Simulation summary

Calculations on orthorhombic CaMg2CdO4 [Cmmm, #65] (+3% equibiaxial strain in (001), other strain components zero) with DD-RSH-CAM yield a calculated band gap of 4.9 eV.
Calculations on cubic K [Im-3m, #229] (under biaxial strain of -2% in the (001) plane) with HISS yield a calculated band gap of 0.0 eV. In the lab, unstrained K (Im-3m) shows a band gap of 0 eV (a metal, no gap).
Calculations on rhombohedral GeSb2Se2Te2 [R-3m, #166] (under biaxial strain of +1% in the (10-10) plane) with DFT-HSE06 yield a calculated band gap of 0.0 eV.
With DFT-HSE06, we obtain for monoclinic LaY3Pd4O10 [Pm, #6] a calculated band gap of 2.9 eV.
With DFT-r2SCAN, we obtain for trigonal Pt3Hg2 [P-3m1, #164] a calculated band gap of 0.0 eV.
Calculations on zinc blende BeTe with TASK yield a calculated band gap of 3.1 eV. When it is measured, the band gap is 2.8 eV (indirect).
Calculations on SrZnSi [I41md] with OFR2 yield a calculated band gap of 0.0 eV.
Calculations on tetragonal LaCd2HgSi [I4mm, #107] with r2SCAN+SOC yield a calculated band gap of 0.0 eV.
With DFT (LDA), we obtain for A15 W (under biaxial strain of +2.4% in the (110) plane) a calculated band gap of 0.0 eV. In the lab, unstrained W (β, Pm-3n) shows a band gap of 0 eV (a metal, no gap).
Calculations on β-Y2Si2O7 [C2/m, #12] (under biaxial strain of +1.5% in the (100) plane) with DFT-HSE06 yield a calculated band gap of 6.6 eV.
Calculations on L10 CoFe with DFT-r2SCAN yield a calculated band gap of 0.0 eV. Measurements on CoFe (phase not stated) find a band gap of 0 eV (metallic, no gap).
Calculations on cubic LiPdP [F-43m, #216] with DFT-HSE06 yield a calculated band gap of 0.0 eV.
Calculations on tetragonal CuTlSe2 [P-4m2, #115] (lattice fixed to that of CuInSe2) with ωB97X yield a calculated band gap of 3.6 eV.
With DFT-HSE06, we obtain for hexagonal RbScO2 [P63/mmc, #194] a calculated band gap of 5.1 eV.
With DFT-PBEsol, we obtain for tetragonal WCoAl5 [P4/mmm, #123] a calculated band gap of 0.0 eV.
Calculations on orthorhombic LaInO3 [Pnma] with DD-r2SCANH yield a calculated band gap of 5.3 eV.
With revPBE0, we obtain for LaTaO4 [C2/m] (on the lattice of LuTaO4) a calculated band gap of 6.1 eV.
With r2SCAN+D3(BJ), we obtain for orthorhombic CsLiAuBi [Ama2, #40] a calculated band gap of 0.4 eV.
Calculations on TaNbRu [I4mm] with DFT-HSE06 yield a calculated band gap of 0.0 eV.
Calculations on CaCoF6 [R-3m] with mBEEF yield a calculated band gap of 0.6 eV.
With DFT-PBEsol, we obtain for MgZr2C [R3m] (on the lattice of MgTi2C) a calculated band gap of 0.0 eV.
Calculations on InAl2GaAs2Sb2 [Pm] (+1.5% biaxial strain in the (010) plane) with r2SCAN+D4 yield a calculated band gap of 0.3 eV.
With DFT-HSE06, we obtain for cubic LiZrCu4 [F-43m, #216] a calculated band gap of 0.0 eV.
Calculations on trigonal Ga3AlN3As [P3m1, #156] (applied [1-100]–[11-20] shear of +1.2%) with HISS+SOC yield a calculated band gap of 0.0 eV.
Calculations on BaCaBiH [P-6m2] with AM05 yield a calculated band gap of 0.5 eV.
With DFT-r2SCAN, we obtain for monoclinic Cu2Al2S3O [Pm, #6] a calculated band gap of 1.1 eV.
With DFT-PBEsol, we obtain for monoclinic Sr2ZnO2Br2 [C2/m, #12] (under biaxial strain of +0.5% in the (100) plane) a calculated band gap of 3.6 eV.
Calculations on rhombohedral CsInBr2 [R-3m, #166] (+2.25% equibiaxial strain in (0001), other strain components zero) with mBEEF yield a calculated band gap of 3.3 eV.
With DFT-PBEsol, we obtain for trigonal CTiV [P-3m1, #164] (superlattice with 2/2 periodicity) a calculated band gap of 0.0 eV.
Calculations on AlBN2 [R3m] (at 3 GPa) with DFT (LDA) yield a calculated band gap of 2.9 eV.
Calculations on Zr3S3Se2Te [R3] with r2SCAN+D3(BJ) yield a calculated band gap of 0.6 eV.
With HISS, we obtain for monoclinic Sn2TiSe4S2 [C2/m, #12] a calculated band gap of 0.8 eV.